{"formula": "intermetallic Ru2Co2NiAl5", "sg": "Amm2, no. 38", "xc": "HSE12s", "net moment [μB per atom]": 0.28}
{"formula": "AlC2Mo2Ti MAX phase", "xc": "SOGGA", "density of states within about 0.4 eV of the Fermi level [states/eV per atom]": 0.442}
{"formula": "intermetallic Cu2InSn", "sg": "Pmmn, no. 59", "xc": "PET-MAD-S 1.6 (machine-learned potential)", "volume [Å³ per atom]": 18.6}
{"formula": "TaMoIr4Co2", "sg": "Pm", "xc": "r2SCAN+rVV10", "remark": "doubtful: it includes the strain energy of another functional's geometry", "energy of mixing from TaIr2Co and MoIr2Co in the Ama2 structure [meV/atom]": -4.481}
{"formula": "strontium tantalum oxide (SrTa4O11)", "sg": "P6322, no. 182", "case": "substitutional Ir on the Ta site (Ir(Ta)) (site 2 of 2), 1 of 8 replaced", "xc": "r2SCAN+rVV10", "substitution energy [eV]": 8.78}
{"formula": "lanthanum palladium zinc germanide (LaPdZnGe2)", "sg": "I-4m2, no. 119", "case": "(100) slab, film thickness 4.2 Å", "xc": "DFT (PBEsol)", "surface energy [J/m²]": 1.30}
{"formula": "intermetallic Pt4Cu5", "sg": "I4/mmm, no. 139", "case": "(001) slab, film thickness 5.7 Å", "xc": "WC", "remark": "doubtful: it includes the strain energy of another functional's geometry", "surface energy [J/m²]": 2.37}
{"formula": "copper tin telluride (Cu2SnTe3)", "sg": "Cm, no. 8", "case": "substitutional Bi on the Cu site (Bi(Cu)), 1 of 10 replaced", "xc": "GAM", "remark": "doubtful: it includes the strain energy of another functional's geometry", "substitution energy [eV]": 1.01}
{"formula": "ruthenium silver oxide (RuAgO3)", "sg": "Pmmm, no. 47", "xc": "hybrid DFT (HSE06)", "density of states within about 0.4 eV of the Fermi level [states/eV per atom]": 0.202}
{"formula": "PdSn", "case": "(110) film, about 10 Å thick, with Pb for the outermost Sn", "xc": "DFT (PBEsol)", "mean distance to the nearest neighbour [Å]": 2.635, "height between the outermost atoms [Å]": 9.424, "distance from a replaced site to the nearest atom of the rest of the film [Å]": 2.760}
{"formula": "platinum silver germanide (Pt2AgGe)", "sg": "C2/m, no. 12", "xc": "DFT (r2SCAN)", "density of states within about 0.4 eV of the Fermi level [states/eV per atom]": 0.333}
{"formula": "intermetallic CaPdCuGa2", "sg": "I-4m2, no. 119", "case": "(100) slab, film thickness 8.5 Å", "xc": "r2SCAN+SOC", "surface energy [J/m²]": 1.06}
{"formula": "NiSnSb", "sg": "R-3m", "case": "(0001) surface, 7.0 Å film", "xc": "hybrid DFT (HSE06)", "remark": "doubtful: it includes the strain energy of another functional's geometry", "surface energy [J/m²]": 0.39}
{"formula": "La4Te2SeS", "sg": "P2/m", "xc": "DFT (r2SCAN)", "energy of formation [eV per atom]": -2.10}
{"formula": "intermetallic Hf5In3", "sg": "P63/mcm, no. 193", "case": "substitutional Ta on the Hf site (Ta(Hf)) (8-fold site), 1 of 20 replaced", "xc": "PET-OMAD-S (machine-learned potential)", "substitution energy [eV]": 0.44}
{"formula": "cesium platinum sulfide (Cs2Pt3S4)", "sg": "Fmmm, no. 69", "xc": "DFT (PBEsol)", "density [g/cm³]": 6.843, "mean distance to the nearest neighbour [Å]": 2.639, "lattice constant a [Å]": 6.418, "lattice constant b [Å]": 10.90, "lattice constant c [Å]": 13.58, "mean distance from Pt to its 4 nearest neighbours [Å]": 2.345, "measured": "a = 6.39, b = 10.86, c = 13.6 Å (diffraction, on the paper's own axes)"}
{"formula": "Zr8C3N5", "sg": "Cm", "case": "neutral N vacancy (site 4 of 5), 48-atom cell, from the pure elements", "xc": "PET-OMAD-S (machine-learned potential)", "defect formation energy [eV]": 3.42}
{"formula": "lithium iron lead oxide (LiFePb2O6)", "sg": "R3, no. 146", "case": "neutral antisite Li on the Pb sublattice (Li(Pb)) (site 1 of 2), pure-element reservoirs, 40-atom supercell", "xc": "hybrid DFT (HSE06)", "remark": "doubtful: it includes the strain energy of another functional's geometry", "defect formation energy [eV]": 4.10}
{"formula": "Sr2YSbO6", "sg": "P21/c", "xc": "hybrid DFT (HSE06)", "calculated widest gap near the Fermi level [eV]": 5.851, "calculated gap between filled and empty levels [eV]": 5.851}
{"formula": "intermetallic NbPt2", "sg": "Immm, no. 71", "case": "substitutional Na on the Nb site (Na(Nb)), 1 of 9 replaced", "xc": "DFT (PBEsol)", "density of states within about 0.4 eV of the Fermi level [states/eV per atom]": 0.593}
{"formula": "potassium strontium cadmium oxide (K2SrCd2O4)", "sg": "C2/m, no. 12", "case": "substitutional Ba on the K site (Ba(K)), 1 of 6 replaced", "xc": "hybrid DFT (HSE06)", "calculated widest gap near the Fermi level [eV]": 2.391, "calculated gap between filled and empty levels [eV]": 0.000}
{"formula": "SrGe2", "sg": "Pnma", "case": "neutral Ge vacancy (site 2 of 3), 24-atom cell", "xc": "TM", "remark": "doubtful: the moment doesn't fit the electron count, so bands are partly filled on this k-mesh", "net spin moment of the cell [μB]": 1.75, "largest spin moment on one atom [μB]": 0.149}
{"formula": "intermetallic Ta4V3Rh", "sg": "P4/mmm, no. 123", "case": "substitutional Ti on the vanadium site (Ti(V)) (site 3 of 3), 1 of 12 replaced", "xc": "SevenNet-0 (machine-learned potential)", "substitution energy [eV]": 0.16}
{"formula": "cesium zinc phosphide (CsZn4P3)", "sg": "P4/mmm, no. 123", "case": "substitutional Se on the P site (Se(P)) (8-fold site), 1 of 12 replaced", "xc": "MS-B86bl", "remark": "doubtful: it includes the strain energy of another functional's geometry", "substitution energy [eV]": 0.01}